DFT results

Compound; Space group; System; experiment; Method; Remark; Result
NiCoCaAs2; No. 119; -; -; LDA; -; net moment 0.1 μB/atom
ordered Mg0.5Zn0.5O; No. 156; +0.5% biaxial strain parallel to (0001); -; PBEsol; without LO-TO splitting; top optical phonon 531 cm-1
InBNP; No. 187; -; -; PBE+D3; -; energy of formation 0.4 eV/atom
rutile MgF2; No. 136; under biaxial strain of -3.6% in the (001) plane, other dimensions fixed; -; PBEsol; -; "energy relative to the unstrained cell 24.46 meV/atom; mean in-plane stress, positive in tension -9.970 GPa"
GeSi2C2Sn; No. 8; -3% [001] uniaxial strain, lateral dimensions fixed; -; PBEsol; -; calculated band gap 0.0 eV
MoTeO6; No. 31; under biaxial strain of -1.5% in the (010) plane, other dimensions fixed; -; rev-vdW-DF2; -; "energy relative to the unstrained cell 5.504 meV/atom; mean in-plane stress, positive in tension -4.576 GPa"
C2GeSi5; Cm; -; -; LDA; -; volume 15 Å³/atom
Bi2O2Se; I4/mmm; -; -; PBE; without LO-TO splitting; top optical phonon 417 cm-1
ordered MgSe0.8Te0.2; No. 119; -; -; PET-OMat-S+D3(BJ) (machine-learned potential); -; energy of formation -1.1 eV/atom
zinc-blende GaAs; -; +1.5% biaxial strain parallel to (001); unstrained GaAs (F-43m): highest zone-centre phonon = 268.2 cm⁻¹ (far-infrared ellipsometry); GFN1-xTB (tight binding); without LO-TO splitting; top optical phonon 208 cm-1
Pt2Ge; No. 62; -; -; PW91; -; density of states within about 0.4 eV of the Fermi level 0.253 states/eV per atom
Sn2HfTiO6; Amm2; on the lattice of Pb2HfTiO6; -; r2SCAN; doubtful; mean electron mass 1.13 m_e
TiSrO3; No. 38; under uniaxial strain of +3% in the [001] direction; unstrained TiSrO3 (Pm-3m): band gap = 3.24 eV (powder, diffuse reflectance); B3LYP; -; calculated band gap 4.1 eV
Pt; Fm-3m; -; volume = 15.08 Å³/atom (diffraction); LDA; -; volume 15 Å³/atom
Mg5S3Se2; R3m; -; -; r2SCAN; -; mean electron mass 0.25 m_e
Ga3P2As; Imm2; -1.2% uniaxial strain along [001]; -; GFN1-xTB (tight binding); -; volume 23 Å³/atom
ZnCo3N; No. 221; -; -; PET-OMat-S (machine-learned potential); -; energy of formation -0.1 eV/atom
Hg2AsF; P3m1; -; -; PBEsol; -; "density of states within about 0.2 eV of the Fermi level 0.286 states/eV per atom; mean Fermi velocity 6.442 10⁵ m/s"
RhCoSr3O6; No. 15; -; -; PBE+U; -; "lattice constant a 9.301 Å; lattice constant b 9.656 Å; lattice constant c 6.753 Å; β of the conventional cell 92.90 °"
δ-MoN; No. 186; +2% biaxial strain parallel to (0001); -; PET-OMat-S (machine-learned potential); -; "energy relative to the unstrained cell 12.46 meV/atom; mean in-plane stress, positive in tension 9.595 GPa"
spinel Rh2MgO4; -; -; -; r2SCAN; -; energy of formation -1.5 eV/atom
ZrZn4Sb2As2; No. 123; +3% biaxial strain parallel to (001); -; PBEsol; -; strain normal to the (001) plane -1.677 %
ferroelectric TaLiO3; -; +2% [11-20] uniaxial strain, lateral dimensions fixed; -; PBEsol; -; mean electron mass 0.82 m_e
Ni3Sb; No. 221; -; -; PBE; -; bulk modulus 166 GPa